* tetragonal AgCuHgSiS₄ (space group I4̄): DFT (PBEsol) hole effective mass (harmonic mean over directions) 0.289 mₑ, G_Hill 23.20 GPa, modulus of elasticity (Hill average) 63.23 GPa, elastic constant C11 99.09 GPa, elastic constant C12 68.85 GPa
* tetragonal Cd₄SeSTe₂ (space group I4̄): Stillinger-Weber (force field) G_Hill 25.85 GPa, modulus of elasticity (Hill average) 65.88 GPa, highest phonon frequency at q = 0 for the cell used in the calculation 339.7 cm-1, formation energy referenced to the I4̄2d phases of Cd₂SeTe and Cd₂STe 0.466 meV atom⁻¹, Poisson's ratio from the Hill-averaged bulk and shear moduli 0.274, longitudinal wave speed c_L in a polycrystal 3.829 km s⁻¹
* MoMnGaC (space group P-3m1): r²SCAN+rVV10 (remark: doubtful: it includes the strain energy of another functional's geometry) E_f -0.2 eV/atom
* monoclinic Nb₂W₂S₅Te₃ (space group Pm), substitutional vanadium impurity at the Nb site (4-fold site), 1/4 substitution: rVV10 unit-cell edge length a 5.914 angstrom, length of lattice vector b 3.409 angstrom, c 13.20 angstrom, mean dopant-site bond length (CN = 4) 2.412 angstrom, relative change in mean atomic volume -1.005 %
* blue gold (AuIn₂), substitutional vanadium impurity at the Au site, 1/8 substitution: AM05 (remark: doubtful: it includes the strain energy of another functional's geometry) substitution energy E_sub 2.1 eV
* Pd6Ag2B (space group Fm-3m): PET-OMat-S (machine-learned potential) mean atomic volume 15 A^3/atom
* Ti₃V₂C₅, (010) film, ~8 Å thick, outermost Ti replaced by Zr: r2SCAN meta-GGA density of states N(E) averaged over approximately E_F ± 0.2 eV 0.248 states/eV per atom
* rhombohedral Sc₄Pd₂AgIn(101̄0) surface (space group R3̄m), film thickness 5.5 Å: r2SCAN meta-GGA density of states N(E) averaged over approximately E_F ± 0.2 eV 0.757 states/eV per atom
* monoclinic Ru₅Rh₄Pt (space group Pm), Oᵢ⁰, supercell size: 40 atoms, reference: pure elements: DFT (PBEsol) E_form 1.8 eV
* monoclinic TlAu₃O₆ (space group C2/m), sheet, layer count 1: HISS calculated E_g 4.1 eV
* monoclinic Zr₈CN₂(001) surface (space group C2/m), film thickness 4.9 Å: DFT (PBEsol) calculated E_g 0.0 eV
* hexagonal Zr₅BSn₃ (space group P6₃/mcm), V_{Zr}⁰ (17-fold site), 36-atom host supercell: WC density of states N(E) averaged over approximately E_F ± 0.4 eV 0.661 states/eV per atom
* orthorhombic ZrPtGe(001) surface (space group Pnma), film thickness 7.7 Å: r2SCAN meta-GGA γ_surf 2.1 J/m^2
* trigonal Hf₃ZrBi₂As₂ (space group P3m1): r2SCAN meta-GGA unit-cell edge length a 3.946 angstrom, c 13.40 angstrom
* triclinic CoSb₂O₃Br₂ (space group P1̄), sheet, layer count 1: r2SCAN meta-GGA (remark: not the ground state) hole effective mass (harmonic mean over directions) 1.434 mₑ, largest on-site spin moment 2.541 μB
* monoclinic Zr₄Pt₄SiGe₃ (space group Pm): r2SCAN meta-GGA E_f -1.1 eV/atom
* monoclinic Ti₅Mo₅Ge₃Si₃ (space group Cm), Mo_{Ti}⁰ (next to 3 Ge, 1 Mo and 2 Si), 32-atom host supercell: DFT (PBEsol) density of states N(E) averaged over approximately E_F ± 0.4 eV 0.624 states/eV per atom
* Co2AuSn4 (space group R-3m), Ni substituting for Co, 1 in 8: r2SCAN meta-GGA substitution energy E_sub -0.7 eV
* MgHg2ZnS4 (space group R3m), Ga substituting for Zn, 1 in 4: HSE06 hybrid DFT calculated widest gap in the density of states around E_F 1.178 eV, calculated energy of the lowest unoccupied state relative to the highest occupied state 0.000 eV
* orthorhombic TiV₂Si₆ (space group C222): DFT (PBEsol) density of states N(E) averaged over approximately E_F ± 0.2 eV 0.335 states/eV per atom, G_Hill 148.0 GPa, modulus of elasticity (Hill average) 346.8 GPa, Poisson's ratio from the Hill-averaged bulk and shear moduli 0.171, longitudinal wave speed c_L in a polycrystal 9.047 km s⁻¹, v_t (polycrystal) 5.697 km s⁻¹
* C38-type manganese aluminum germanide: DFT (PBEsol) unit-cell edge length a 3.848 angstrom, c 5.827 angstrom [experiment: a = 3.914, c = 5.933 Å (diffraction)]
* tetragonal RbKSc₂As₂O(100) surface (space group I4mm), film thickness 6.5 Å: r²SCAN+D3(BJ)-ATM (remark: doubtful: it includes the strain energy of another functional's geometry) γ_surf 1.1 J/m^2
* rhombohedral Sr₃CaAl₈ (space group R3m), Ba_{Sr} (next to 12 Al, 3 Ca and 1 Sr), 1/12 substitution: DFT (PBEsol) (remark: doubtful) substitution energy E_sub 0.2 eV
* Sn2GeC (space group C2/m): SG4 (remark: doubtful: it includes the strain energy of another functional's geometry) E_f 0.5 eV/atom
* monoclinic In₃Ga₄AlSb₈ (space group Cm), Al_{Sb}⁰ (site 7 of 8), supercell size: 48 atoms, reference: pure elements: MACE-MPA-0 (machine-learned potential) E_form 1.2 eV
* tetragonal Hf₃NbCN₂(100) surface (space group I4mm), film thickness 6.7 Å: DFT (PBEsol) calculated E_g 0.0 eV
* tetragonal BeAg₂SnS₄(100) surface (space group I4̄2m), film thickness 13.1 Å: HSE06 hybrid DFT ⟨d_NN⟩ 2.282 angstrom, film thickness measured between the outermost atomic centers 12.85 angstrom, closest atom–atom distance 2.134 angstrom
* trigonal GeBiTe₃ (space group P3̄1m), P_{Te}, 1/18 substitution: rVV10 substitution energy E_sub 1.0 eV
* TiCuGa (space group P-62m): HSE06 hybrid DFT calculated E_g 0.0 eV
* monoclinic CsKLaBiSe₄ (space group P2/m): LAK (remark: doubtful) hole effective mass (harmonic mean over directions) 0.833 mₑ
* trigonal FrAu₃Se₂ (space group P3̄m1), I_{Se}, 1/12 substitution: DFT (PBEsol) substitution energy E_sub 1.0 eV
* Ti5C4O (space group Immm), (001) surface, 15.2 Å film: BEEF-vdW (remark: doubtful: it includes the strain energy of another functional's geometry) γ_surf 3.4 J/m^2